Simulation summary

Mn$_{3}$NaO$_{6}$ in #12 | TASK | magnetization M 1.00 μB/atom
Ni$_{4}$CaSrF$_{12}$ in #12, biaxially strained by +1% in the (001) plane | r2SCAN meta-GGA | magnetization M 0.44 μB/atom
MnSe in #164, biaxially strained by +1% in the (0001) plane | mTASK | magnetization M 0.00 μB/atom
Zn$_{4}$Pt$_{5}$Co in #123, biaxially strained by -0.5% in the (001) plane | HSE06 hybrid DFT | magnetization M 0.28 μB/atom
inverse Heusler CoFe$_{2}$Ge, biaxially strained by +1% in the (110) plane | MS-B86bl | magnetization M 1.26 μB/atom; vs experiment: unstrained CoFe2Ge (F-43m): saturation moment per atom 1.35 μB (polycrystal, 5 K, SQUID magnetometry at 5 T)
HfFePd6 in P4/mmm, on the lattice of HfTiPd6 | r2SCAN meta-GGA | magnetization M 0.55 μB/atom
MnTe in #136 | TASK (remark: not the ground state) | magnetization M 2.50 μB/atom
IrZnF$_{6}$ in #163 | HISS | magnetization M 0.12 μB/atom
Sn$_{2}$CoLi$_{4}$S$_{7}$ in #5 | DFT (PBEsol) | magnetization M 0.21 μB/atom
BaRuO4 in I41/a | HSE06 hybrid DFT (remark: not the ground state) | magnetization M 0.33 μB/atom
GdRu2GeSi in I4mm | DFT (PBEsol) | magnetization M 1.42 μB/atom
Ni$_{5}$PdFeMn in #38 | DFT (PBEsol) | magnetization M 1.20 μB/atom
MoCdF$_{6}$ in #148, ε$_{biax}$ = +1.6% in the (0001) plane, all other strains zero | PBEsol0 | magnetization M 0.25 μB/atom
WV2CrN4 in Cmmm | optPBE-vdW | magnetization M 0.52 μB/atom
SnGaIr$_{2}$Fe$_{4}$ in #115, fixed Fe$_{4}$Ir$_{2}$GaGe cell | vdW-DF-cx | magnetization M 1.22 μB/atom
Cu$_{3}$Pt$_{2}$Ni in #47 | rMS-RPBEl | magnetization M 0.21 μB/atom
Cr$_{3}$Ti$_{5}$C$_{2}$N$_{2}$ in #5 | r2SCAN meta-GGA (remark: doubtful) | magnetization M 0.34 μB/atom
IrLaSbO$_{6}$ in #149, biaxially strained by -1.5% in the (0001) plane | DFT-LDA | magnetization M 0.09 μB/atom
PtNi4 in I4/mmm, spins ferromagnetic | LDA (VWN) | magnetization M 0.52 μB/atom
Fe$_{2}$Sb$_{3}$ in #167 | DFT-LDA | magnetization M 0.06 μB/atom
Fe$_{5}$TiLi$_{6}$O$_{12}$ in #5 | r2SCAN meta-GGA | magnetization M 0.24 μB/atom
Ir$_{4}$Fe$_{3}$Si in #139 | HSE06 hybrid DFT | magnetization M 0.00 μB/atom
CuPdCoFe$_{3}$ in #156 | DFT (PBEsol) | magnetization M 1.62 μB/atom
TiFe5 in F-43m | vdW-DF-cx (remark: doubtful) | magnetization M 1.74 μB/atom
Cr3Rh13 in Amm2, at 4 GPa | DFT (PBEsol) | magnetization M 0.13 μB/atom
CmPt$_{2}$ in #227, -1% [111] uniaxial strain | r2SCAN meta-GGA | magnetization M 2.35 μB/atom
Ta$_{4}$WCrZr$_{2}$C$_{8}$ in #2, biaxially strained by +3% in the (001) plane | OFR2 | magnetization M 0.13 μB/atom
Mn2Pd3Ag4Au2 in C2/m, spins alternating (001) planes | r2SCAN meta-GGA | magnetization M 0.00 μB/atom
BaEr2CuO5 in Immm | HSE06 hybrid DFT | magnetization M 0.78 μB/atom
NpS in #225, biaxially strained by +2.4% in the (001) plane | DFT-LDA | magnetization M 1.91 μB/atom
RuTiZrPb$_{3}$O$_{9}$ in #38, ε$_{biax}$ = +2.4% in the (100) plane, all other strains zero | r2SCAN meta-GGA | magnetization M 0.13 μB/atom
Pd$_{4}$NiRu in #38 | r2SCAN meta-GGA | magnetization M 0.73 μB/atom